Simulation summary

Within DFT (PBE), GdAu4Si2 (space group Cmmm) is found to have a magnetic moment of 0.00 μB/atom. Within HSE06 hybrid DFT, IrVO4 (space group P21) is found to have a theoretical least direct gap of 1.34 eV. Within r2SCAN meta-GGA, BeGeN2 (space group Pmc2_1) is found to have a density of 4.96 g/cm³, an energy above competing phases of -163 meV/atom and a cohesive energy of 5.08 eV/atom. Within r2SCAN meta-GGA, AsCo2S3 (space group P2_1) is found to have a largest atomic moment of 0.96 μB, a magnetisation of 0.14 T, a size of the spin polarisation at Fermi level of 100 % and a lead of parallel spins over the best other order of 14 meV per magnetic atom. Within HSE06 hybrid DFT, KCu2P (space group R-3m) is found to have a formation energy of -0.30 eV/atom. Within DFT (PBE), O10Pb2S7 (space group C2) is found to have a density of 3.53 g/cm³, an energy above competing phases of 36 meV/atom and a cohesive energy of 4.12 eV/atom. When Cl6MoNa3 (P-31c) is measured, the volume is 25.05 Å³/atom (293 K, diffraction). Cl6MoNa3 (space group P6_3/mcm) was studied in r²SCAN+rVV10, where its volume equals 26.6 Å³/atom. Within r²SCAN+rVV10, Cl4Cs2O2Pu (space group C2/m) is found to have a density of 4.47 g/cm³, an energy above competing phases of -62 meV/atom and a cohesive energy of 4.18 eV/atom. Experiment gives CuGeInSe4 (tetragonal) a band gap of 1.26 eV. CuGeInSe4 (space group I-4) was studied in HSE06+D3, where its theoretical band gap equals 1.85 eV. BMg3N3 (space group P-6m2) was studied in r²SCANh, where its formation energy equals -1.04 eV/atom. Within r²SCAN+rVV10, CoAlO4H2 (space group R-3m) is found to have a magnetic moment of 0.00 μB/atom. Mn2TaVO6 (space group R3) was studied in r2SCAN meta-GGA, where its volume equals 11.0 Å³/atom. Within PBEsol+DMFT at 600 K with a fixed double counting, SrCo2H6 (space group Pmma) (double counting: fixed, kelvin: 600) is found to have a magnetic ions' share of the states at the poorer edge of the gap by DMFT, taken as 0 if there is no gap or a wide band sets it of 0.0 %. Br5Cu4Rb (space group F-43m) (element: Rb) was studied in PBEsol, harmonic, where its lowest optical phonon at Γ (negative if imaginary) by PBEsol equals -25 cm⁻¹, its highest phonon at Γ without the LO shift by PBEsol equals 215 cm⁻¹, its lowest phonon among the waves that double the cell (negative if imaginary) by PBEsol equals -26 cm⁻¹, its most imaginary phonon (negative, or 0 if there is none) by PBEsol equals -26 cm⁻¹ and its top of the phonon spectrum by PBEsol equals 215 cm⁻¹. MgScTl (space group P6_3/mmc) was studied in r2SCAN meta-GGA, where its shear modulus equals 40.6 GPa and its Young's modulus equals 100 GPa. Experiment gives AlLaO3 (perovskite, R-3c) a band gap of 5.6 eV. Within HSE06 hybrid DFT, cubic perovskite AlLaO3 is found to have a theoretical band gap of 4.86 eV. Within r2SCAN meta-GGA, Li6MgO6Zr (space group R3) is found to have a formation energy of -2.50 eV/atom. Within r2SCAN meta-GGA, Cs3Pd3Tl4 (space group P3m1) is found to have a formation energy of -0.16 eV/atom. Within DFT (PBE), NaGd3F10 (space group R3) is found to have a formation energy of -3.75 eV/atom. LuPdTl (space group P-62m) was studied in r2SCAN meta-GGA, where its formation energy equals -0.66 eV/atom. Within DFT (PBE), Li7S2Sb (space group Immm) is found to have a magnetic moment of 0.00 μB/atom. IrO6Os2 (space group P4_2/mnm) was studied in DFT (PBEsol), where its density equals 11.72 g/cm³ and its states at Fermi level equals 0.54 per eV per atom. Within r2SCAN meta-GGA, Ga2MnSe4 (space group I-4) is found to have a density of 4.81 g/cm³, an energy above competing phases of -16 meV/atom and a cohesive energy of 3.51 eV/atom. Within DFT (PBEsol), O4ScU (space group I4_1/amd) is found to have a magnetic moment of 0.17 μB/atom.